Simulation summary

molybdenum(III) iodide [Pmmn]; hybrid DFT (HSE06); calculated widest gap near the Fermi level 2.533 eV; calculated gap between filled and empty levels 2.533 eV; largest spin moment on one atom 2.311 μB
O9Te4 [R-3], Ge_{Te} defect (6-fold site), on 1 of 8 sublattice sites; HSE12 (remark: doubtful: the moment doesn't fit the electron count, so bands are partly filled on this k-mesh); calculated widest gap near the Fermi level 3.265 eV; calculated gap between filled and empty levels 0.000 eV; net spin moment of the cell 1 μB; largest spin moment on one atom 0.121 μB
lanthanum orthoantimonate [C2/c]; hybrid DFT (HSE06); calculated widest gap near the Fermi level 4.275 eV; calculated gap between filled and empty levels 4.275 eV
Al3GaInSb5 [P1], As_{Sb} defect (next to 2 Al and 2 In), on 1 of 15 sublattice sites; evGW@r²SCAN; calculated widest gap near the Fermi level 1.480 eV; calculated gap between filled and empty levels 1.480 eV
In4Al3P5Sb2 [Cm]; GW (G0W0@HSE06); calculated widest gap near the Fermi level 1.369 eV; calculated gap between filled and empty levels 1.369 eV
barium metatitanate [C2221], Ru_{Ti} defect (site 1 of 2), on 1 of 6 sublattice sites; hybrid DFT (HSE06) (remark: doubtful: the cell isn't fully relaxed); calculated widest gap near the Fermi level 1.098 eV; calculated gap between filled and empty levels 1.098 eV; net spin moment of the cell 2 μB; largest spin moment on one atom 1.314 μB [experiment: undoped BaTiO3 (perovskite, P4mm): band gap 3.3 eV (approximate)]
ditantalum pentoxide [Pmmn], Si_{O} defect (site 1 of 3), x_Si = 5%; HSE12s; calculated widest gap near the Fermi level 1.734 eV; calculated gap between filled and empty levels 0.854 eV [experiment: undoped Ta2O5 (phase not stated): band gap 3.9 eV]
cubic barium silicide, Sc_{Ba} defect, on 1 of 8 sublattice sites; hybrid DFT (HSE06); calculated widest gap near the Fermi level 0.297 eV; calculated gap between filled and empty levels 0.000 eV [experiment: undoped BaSi2 (Pnma): band gap 1.24 eV (diffuse reflectance)]